Computed values

orthorhombic CuScSn$_2$S$_5$ (space group Cmc2$_1$) by DFT-r2SCAN → calculated smallest direct band-gap energy E$_g$,dir 0.53 eV, calculated band gap in the presence of spin-orbit coupling 0.34 eV
monoclinic ordered Hg$_{0.5}$Cd$_{0.5}$CO$_3$ (space group C2/c) by DFT-HSE06 → calculated smallest direct band-gap energy E$_g$,dir 3.51 eV, calculated band gap in the presence of spin-orbit coupling 3.18 eV, calculated lowest direct bandgap including spin-orbit interaction 3.49 eV
K2ThSb2O6 (space group P-3m1) by DFT-HSE06 → calculated smallest direct band-gap energy E$_g$,dir 4.68 eV, calculated band gap in the presence of spin-orbit coupling 4.39 eV, calculated lowest direct bandgap including spin-orbit interaction 4.58 eV
monoclinic LaNpO$_5$ (space group C2/c) by DFT-HSE06 → calculated smallest direct band-gap energy E$_g$,dir 3.07 eV, calculated band gap in the presence of spin-orbit coupling 2.62 eV, calculated lowest direct bandgap including spin-orbit interaction 2.62 eV
monoclinic TlTaCl$_6$ (space group C2/c) by DFT-HSE06 → calculated smallest direct band-gap energy E$_g$,dir 3.81 eV, calculated band gap in the presence of spin-orbit coupling 3.73 eV, calculated lowest direct bandgap including spin-orbit interaction 3.73 eV
monoclinic Mg$_4$MnS$_5$ (space group C2/m) by DFT-r2SCAN → calculated smallest direct band-gap energy E$_g$,dir 2.59 eV
CsHIF7 (space group P-1) by DFT-r2SCAN → calculated smallest direct band-gap energy E$_g$,dir 5.39 eV, calculated band gap in the presence of spin-orbit coupling 5.03 eV
Na2(OH)Cl (space group P21/m) by DFT-HSE06 → calculated smallest direct band-gap energy E$_g$,dir 5.65 eV, calculated band gap in the presence of spin-orbit coupling 5.65 eV
Na4Zr2TiO4(CO3)4 (space group C2/c) by DFT-r2SCAN → calculated smallest direct band-gap energy E$_g$,dir 3.79 eV
monoclinic Cd$_2$CoNpO$_6$ (space group P2$_1$/c) by r2SCAN+U → calculated smallest direct band-gap energy E$_g$,dir 2.00 eV, calculated band gap in the presence of spin-orbit coupling 1.70 eV
orthorhombic CuAlF$_5$ (space group Immm) by DFT-HSE06 → calculated smallest direct band-gap energy E$_g$,dir 4.85 eV
CdSbSe2Cl (space group C2/m) by DFT-HSE06 → calculated smallest direct band-gap energy E$_g$,dir 1.85 eV, calculated band gap in the presence of spin-orbit coupling 1.78 eV, calculated lowest direct bandgap including spin-orbit interaction 1.78 eV
rhombohedral CsPb(HF$_2$)$_3$ (space group R$\bar{3}$) by DFT-HSE06 → calculated smallest direct band-gap energy E$_g$,dir 6.84 eV, calculated band gap in the presence of spin-orbit coupling 5.87 eV, calculated lowest direct bandgap including spin-orbit interaction 5.87 eV
tetragonal TiSnO$_4$ (space group I$\bar{4}$m2) by GW (G0W0 from r2SCAN) → calculated smallest direct band-gap energy E$_g$,dir 4.58 eV, Z factor at the valence band edge 0.73, QP renormalization factor Z$_{CBM}$ 0.73, calculated band gap in the presence of spin-orbit coupling 4.23 eV, calculated lowest direct bandgap including spin-orbit interaction 4.58 eV
KNa2PS4 (space group I-42m) by r2SCAN+rVV10 → calculated smallest direct band-gap energy E$_g$,dir 2.91 eV
tetragonal CaRuO$_4$ (space group I4$_1$/amd) by DFT-HSE06 → calculated smallest direct band-gap energy E$_g$,dir 2.53 eV
Mg2ZnF6 (space group Pnnm) by DFT-HSE06 → calculated smallest direct band-gap energy E$_g$,dir 7.96 eV, calculated band gap in the presence of spin-orbit coupling 7.89 eV
Rb2MgSnTe4 (space group I-42m) by r2SCAN+rVV10 → calculated smallest direct band-gap energy E$_g$,dir 1.50 eV, calculated band gap in the presence of spin-orbit coupling 1.13 eV
Ba2LaRuO6 (space group C2/m) by DFT-r2SCAN → calculated smallest direct band-gap energy E$_g$,dir 1.30 eV
triclinic C$_{12}$H$_{20}$CoN$_{10}$O$_6$ (space group P$\bar{1}$) by r2SCAN+rVV10 → calculated smallest direct band-gap energy E$_g$,dir 1.71 eV
rhombohedral Na$_2$BaP$_2$O$_7$ (space group R32) by DFT-HSE06 → calculated smallest direct band-gap energy E$_g$,dir 5.95 eV, calculated band gap in the presence of spin-orbit coupling 5.79 eV
orthorhombic CsTlZnF$_6$ (space group Imma) by DFT-HSE06 → calculated smallest direct band-gap energy E$_g$,dir 3.68 eV, calculated band gap in the presence of spin-orbit coupling 3.69 eV, calculated lowest direct bandgap including spin-orbit interaction 3.69 eV
orthorhombic SnO$_2$ (space group Pnma) by DFT-HSE06 → calculated smallest direct band-gap energy E$_g$,dir 3.21 eV, calculated band gap in the presence of spin-orbit coupling 3.21 eV, calculated lowest direct bandgap including spin-orbit interaction 3.22 eV [expt.: SnO2 (P42/mnm): band gap 3.62 eV (300 K); SnO2 (rutile, P42/mnm): band gap 3.8 eV (powder, UV-vis-NIR diffuse reflectance)]
monoclinic Li$_3$Mg$_2$ReO$_6$ (space group C2/m) by DFT-HSE06 → calculated smallest direct band-gap energy E$_g$,dir 1.80 eV